DFT results

Calculations on the zinc-blende CdSe (110) surface [F-43m, #216] (film thickness 8.8 Å) with DFT (PBE) yield an electron affinity of 4.4 eV. Measurements on CdSe (hexagonal, P63mc) find an electron affinity of 4.95 eV. With DFT-LDA, we obtain for a sheet of α-GeSe [Pnma, #62] (4-layer slab) an electron affinity of 3.9 eV. In the lab, GeSe (Pnma) shows an electron affinity of 4.27 eV (ionisation energy less the band gap). Calculations on the (110) surface of chalcopyrite AgGaS2 [I-42d] (8.2 Å film) with HSE06@PBE yield an electron affinity of 3.9 eV. With DFT (PBEsol), we obtain for the (100) surface of In4GaP5 [Imm2] (6.1 Å film) an electron affinity of 4.7 eV. Calculations on the Zn2STe (11-20) surface [P3m1, #156] (film thickness 8.1 Å) with rSCAN yield an electron affinity of 3.3 eV. With DFT (PBE), we obtain for a (110) film of SrTe (thickness ≈ 9 Å, Ba substituted for the outermost Sr) an electron affinity of 2.4 eV. Calculations on the Y2ScInN4 (11-20) surface [R3m, #160] (film thickness 6.7 Å) with DFT-LDA yield an electron affinity of 2.5 eV. With DFT (PBE), we obtain for the InGaNAs (11-20) surface [P3m1, #156] (film thickness 7.4 Å) an electron affinity of 4.4 eV. Calculations on the 4H-Ge (0001) surface (13.4 Å slab, dangling bonds saturated with H) with DFT (PBEsol) yield an electron affinity of 4.0 eV. Calculations on the GaAl2P3 (100) surface [Imm2, #44] (film thickness 7.7 Å) with BLYP+D3(BJ) yield an electron affinity of 3.8 eV. With r2SCAN meta-GGA, we obtain for a neutral Al-on-Cl antisite in a sheet of AlCl3 (32-atom cell) (remark: doubtful) an electron affinity of 3.2 eV. With PBE+D3(BJ), we obtain for a sheet of Janus SnSSe [P3m1] (1 layer) (remark: doubtful) an electron affinity of 5.4 eV. With DFT (PBE), we obtain for the Sc2AlN3 (001) surface [Immm, #71] (film thickness 9.2 Å) an electron affinity of 2.4 eV. Calculations on a sheet of WMoO6 [Pm] (1 layer) with DFT (PBE) (remark: doubtful) yield an electron affinity of 7.6 eV. With DFT (PBE), we obtain for the ferroelectric LiTaO3 (11-20) surface (film thickness 7.7 Å) an electron affinity of 3.8 eV. Calculations on the In2GaAlAs4 (010) surface [Cm, #8] (film thickness 8.3 Å) with DFT (PBE) yield an electron affinity of 3.8 eV. Calculations on a sheet of Sn3S2Se4 with revTPSS yield an electron affinity of 5.2 eV. Calculations on a sheet of Ge2AsP [Cm, #8] (1-layer) with r2SCAN+D3(BJ) yield an electron affinity of 3.8 eV. Calculations on the CsRbClI (11-20) surface [R3m, #160] (film thickness 5.1 Å) with DFT (PBE) yield an electron affinity of 1.6 eV. With DFT (PBEsol), we obtain for the (110) surface of GaVS4 [Cmcm] (5.6 Å film) an electron affinity of 3.8 eV. With DFT (PBE), we obtain for the beta-Ga2O3 (100) surface [C2/m, #12] (film thickness 6.1 Å) an electron affinity of 5.0 eV. As measured, it has an electron affinity of 4 eV (single crystal, (100) face, photoemission spectroscopy). Calculations on the (11-20) surface of InGaNSb [R3m] (3.9 Å film) with DFT (PBEsol) yield an electron affinity of 3.7 eV. With optB86b-vdW, we obtain for the rutile SnO2 (001) surface [P42/mnm, #136] (film thickness 4.9 Å) an electron affinity of 6.0 eV. Measurements on SnO2 (P42/mnm) find an electron affinity of 4.8 eV. With DFT (PBE), we obtain for the (11-20) surface of Ga5As2Sb3 [R3m] (6.4 Å film) an electron affinity of 4.5 eV. With LAK, we obtain for the NbSeBr (001) surface [F-43m, #216] (film thickness 10.3 Å) an electron affinity of 4.2 eV. Calculations on the In3GaTe4 (100) surface [I-42m, #121] (film thickness 4.1 Å) with DFT (PBE) yield an electron affinity of 4.1 eV. With DFT-LDA, we obtain for a neutral W vacancy defect (VW) in a sheet of WSSe (simulation box of 36 atoms) (remark: doubtful) an electron affinity of 5.1 eV. With DFT (PBE), we obtain for the wurtzite BeO (10-10) surface (film thickness 11.7 Å) an electron affinity of 1.3 eV. Experimentally, BeO (P63mc) has an electron affinity of 1.5 eV. Calculations on the (100) surface of rutile GeO2 [P42/mnm] (4.5 Å film) with DFT (PBE) yield an electron affinity of 6.1 eV. Calculations on the cinnabar HgTe (10-10) surface [P3121, #152] (film thickness 14.3 Å) with PBE+D3(BJ) yield an electron affinity of 4.5 eV. Measurements on HgTe (F-43m) find an electron affinity of 5.5 eV. Calculations on a sheet of HfZrN2Cl2 [R3m, #160] (3-layer slab) with optB88-vdW (remark: doubtful) yield an electron affinity of 4.9 eV. Calculations on a sheet of Hf2Se3S with DFT (PBEsol) yield an electron affinity of 5.1 eV.